Simulation summary

r2SCAN gives Ta2RhZn (space group P4/nmm) (no spin) a mean atomic volume of 15.8 Å^3/atom.
r2SCAN predicts that Ca5Pd3N5 (space group P4/mmm) has a mean atomic volume of 16.0 Å^3/atom.
r2SCAN predicts that Mn2ZnGa (space group P4/mmm) has a mean atomic volume of 14.2 Å^3/atom.
r2SCAN predicts that Nb4B (space group Pmc21) has a mean atomic volume of 15.4 Å^3/atom.
r2SCAN gives Hf3TiN5 (space group Cm) a mean atomic volume of 12.2 Å^3/atom.
r2SCAN gives MnCoGe2 (space group Cmcm) a mean atomic volume of 14.3 Å^3/atom.
Measurements on Sr2CuO3 (Immm) find a volume of 14.54 Å³/atom (diffraction). r²SCAN+U predicts that distrontium cuprate (space group Immm) has a mean atomic volume of 14.5 Å^3/atom.
r²SCAN+rVV10 predicts that Ir3Pt2P2 (space group P4/nmm) has a mean atomic volume of 14.5 Å^3/atom.
r2SCAN gives Co2NiCu6 (space group P-3m1) a mean atomic volume of 11.2 Å^3/atom.
r2SCAN predicts that Zr2TiO6 (space group P-1) has a mean atomic volume of 11.3 Å^3/atom.
r2SCAN predicts that Hf2GeO6 (space group P-31c) has a mean atomic volume of 11.3 Å^3/atom.
r2SCAN predicts that LiBe3O(BO3)(CO3) (space group P1) has a mean atomic volume of 8.8 Å^3/atom.